PET-OMAD-S (machine-learned potential) run on titanium tantalum carbide (Ti₄TaC₅) (I4/m), same cell size and shape as Zr₄TaC₅ finished: K0 = 119 GPa
DFT-PBEsol run on cesium copper gold chloride (Cs₂CuAuCl₆) (I4/mmm) finished: K0 = 19 GPa
DFT-HSE06 run on V₂CO (P6₃/mmc) finished: K0 = 285 GPa
PET-OMat-S+D3(BJ) (machine-learned potential) run on HgCd₂SSe₂ (Cm) finished: K0 = 52 GPa
PET-OMAD-S (machine-learned potential) run on Ga₄AlN₃As₂ (Cm) finished: K0 = 117 GPa
DFT-PBEsol run on copper metasilicate (R3c) finished: K0 = 238 GPa
SevenNet-0 (machine-learned potential) run on Ta2V (I4/mmm) finished: K0 = 209 GPa
DFT-r2SCAN run on Ca2MgAuN (P4/mmm) finished: K0 = 67 GPa
MACE-MPA-0 (machine-learned potential) run on Ag₅Pd₅Sn₂ intermetallic (Pmm2), Pmm2 ordered phase, 58% dissimilar pairs finished: K0 = 100 GPa
rigid-ion Morse (force field) run on zinc manganese oxide (Zn₂MnO₃) (P3̄m1) finished: K0 = 166 GPa
PET-OMat-S (machine-learned potential) run on Sr₃NiSb₂O₉ (P3̄m1) finished: K0 = 132 GPa
DFT-PBEsol run on zirconium nickel copper silicide (ZrNiCuSi₂) (I4̄m2) finished: K0 = 174 GPa
DFT-r2SCAN run on Ba₄SrMgN₂Bi₂ (Cmmm) finished: K0 = 42 GPa
SevenNet-0 (machine-learned potential) run on dinickel nitride (Pbcn) (remark: doubtful: it relaxed to a cell whose proportions differ from the given one's by over 8%) finished: K0 = 220 GPa
DFT-r2SCAN run on barium silver palladium antimonide (Ba₂Ag₂Pd₂Sb₃) (I4̄m2) finished: K0 = 58 GPa
PET-MAD-S 1.6 (machine-learned potential) run on TiCdMg₂ intermetallic (P4/mmm) finished: K0 = 63 GPa
DFT-PBEsol run on rhodium cobalt oxide (RhCo₃O) (Pm3̄m) finished: K0 = 226 GPa
PET-MAD-S 1.6 (machine-learned potential) run on Cd₂Zn₄SSe₅ (Cm) finished: K0 = 58 GPa
MACE-MPA-0 (machine-learned potential) run on Nb₂RhCo₃ intermetallic (R3̄m) finished: K0 = 232 GPa
rev-vdW-DF2 run on tungstenite (tungsten disulfide) (P6₃/mmc) finished: K0 = 60 GPa [experiment: bulk modulus = 61 GPa]
DFT-PBEsol run on Mn₃Sn intermetallic (Pm3̄m) (remark: not the ground state) finished: K0 = 123 GPa [experiment: Mn3Sn (hexagonal kagome, antiferromagnetic, P63/mmc): bulk modulus = 64.5 GPa (single crystal, 300 K, resonant ultrasound spectroscopy)]
DFT-PBEsol run on CsNa₂AsO₄ (I4̄2m) finished: K0 = 44 GPa
EAM (force field) run on WMo₄Ni intermetallic (P3m1) finished: K0 = 125 GPa
DFT-r2SCAN run on uranium trisilicide (Pm3̄m) finished: K0 = 136 GPa